Q: What does PET-OMat-S (machine-learned potential) give for WMo (Cmmm)?
A: The shear modulus (Hill average) is 129.1 GPa, the Young's modulus (Hill average) is 334.2 GPa and the energy relative to the CsCl type structure is 6.44 meV/atom.

Task: estimate the GFN1-xTB (tight binding) result for Sn5Ge6Si3 (R3m).
Answer: shear modulus (Hill average) 18.73 GPa, Young's modulus (Hill average) 51.11 GPa, elastic constant C11 83.53 GPa, elastic constant C12 46.81 GPa, elastic constant C13 51.99 GPa and elastic constant C33 101.7 GPa

Task: estimate the CHGNet 0.3.0 (machine-learned potential) result for fcc Cu.
Answer: shear modulus (Hill average) 31.10 GPa, Young's modulus (Hill average) 87.96 GPa, elastic constant C11 188.7 GPa, elastic constant C12 161.9 GPa, elastic constant C44 53.97 GPa and Poisson's ratio (Hill average) 0.414
When Cu (Fm-3m) is measured, the shear modulus is 48.3 GPa (293 K, isotropic aggregate), the Young's modulus is 120 GPa (hard drawn), the C11 is 170 GPa (fcc, single crystal, listed beside 0 K calculations), the C12 is 121.4 GPa (single crystal, 300 K), the C44 is 75 GPa (from elastic measurements) and the Poisson's ratio is 0.33 (polycrystal, cast).

Task: estimate the PET-MAD-S 1.6 (machine-learned potential) result for Sn₃CuAu₂ (C2/m).
Answer: shear modulus (Hill average) 24.91 GPa and Young's modulus (Hill average) 67.77 GPa

Task: estimate the MACE-MPA-0 (machine-learned potential) result for wurtzite ZnS.
Answer: shear modulus (Hill average) 30.84 GPa, Young's modulus (Hill average) 80.44 GPa, elastic constant C11 113.4 GPa, elastic constant C12 54.41 GPa, elastic constant C13 37.48 GPa and elastic constant C33 129.9 GPa
Experiment gives it a shear modulus of 33.3 GPa (single crystal), a Young's modulus of 87.3 GPa (single crystal), a C11 of 131.2 GPa, a C12 of 66.3 GPa, a C13 of 50.9 GPa and a C33 of 140.8 GPa.

Q: What does EAM (force field) give for Ni₂CoFe₂ (I4mm)?
A: The shear modulus (Hill average) is 53.80 GPa, the Young's modulus (Hill average) is 144.0 GPa, the elastic constant C11 is 254.9 GPa, the elastic constant C12 is 56.73 GPa, the elastic constant C13 is 138.8 GPa and the elastic constant C33 is 159.2 GPa.

Q: What does SevenNet-0 (machine-learned potential) give for Rb₄GeS₄ (P-43m)?
A: The shear modulus (Hill average) is 5.68 GPa, the Young's modulus (Hill average) is 14.42 GPa, the elastic constant C11 is 19.21 GPa, the elastic constant C12 is 5.97 GPa and the elastic constant C44 is 5.13 GPa.

Q: What does LDA give for rock-salt CdS (Fm-3m)?
A: The shear modulus (Hill average) is 40.68 GPa, the Young's modulus (Hill average) is 106.5 GPa, the elastic constant C11 is 158.3 GPa, the elastic constant C12 is 60.79 GPa, the elastic constant C44 is 36.03 GPa and the Poisson's ratio (Hill average) is 0.310.
Experimentally, CdS (P63mc) has a Young's modulus of 42 GPa and a Poisson's ratio of 0.364 (isotropic average of measured elastic constants). Experimentally, CdS (hexagonal, P63mc) has a shear modulus of 15 GPa (293 K, polycrystal average from single-crystal data).